BeMgO$_2$(11-20) slab (P3m1), 9.1 Å film; PBE; E$_{surf}$ 0.5 J m-2
ordered Al$_{0.75}$In$_{0.25}$Sb (P-43m); PET-OMAD-S (machine-learned potential); average volume per atom 30 Å3/atom
Fe(001) slab (Fm-3m), 10.2 Å film; PBE; average DOS within approximately ±0.2 eV of the Fermi level 1.191 states/eV per atom; spin polarization near the Fermi level 6.96 %; largest local magnetic moment (spin contribution) 2.654 μB
PtAu (P-6m2), (11-20) surface, 8.3 Å film; PBEsol; mean nearest-neighbour (NN) spacing 2.662 angstrom; z$_{max}$ − z$_{min}$ of the slab's atomic positions 7.062 angstrom; minimum atomic pair distance r$_{min}$ 2.583 angstrom
BN (P-6m2); HSE06@PBE; computed energy gap 5.6 eV; vs expt.: optical gap = 6.04 eV (deep-UV cryogenic micro-photoluminescence of the exciton)
hexagonal LaCl3 (P63/m), (0001) surface, 8.8 Å film; PBE; IP 7.2 eV
GeSb$_2$STe$_3$ (R3m), 2D form, 1 layer; rev-vdW-DF2 (remark: doubtful); EA 5.1 eV
ordered Sn$_{0.5}$Si$_{0.5}$O$_2$(100) slab (Pmn2$_1$), 7.4 Å film; PBE0@PBE; EA 5.3 eV
ordered Hf$_{0.2}$Ti$_{0.8}$Se$_2$ (P-3m1), neutral Ti-site vacancy (VTi) (site 2 of 2), 45-atom cell, from the pure elements; PBE+D3(BJ); E$_{form}$ 5.9 eV
SnGe$_2$N$_4$ (Imma); vdW-DF-cx (remark: doubtful: it includes the strain energy of another functional's geometry); ΔE$_f$ 0.0 eV/atom
Hf$_2$TiC$_3$(110) slab (I4/mmm), 9.0 Å film; PBEsol; E$_{surf}$ 1.9 J m-2
ordered AlSb$_{0.25}$As$_{0.75}$ (P-43m); HSE06 (remark: doubtful: it includes the strain energy of another functional's geometry); ΔE$_{mix}$ vs. F-43m AlSb and F-43m AlAs 32.27 meV atom⁻¹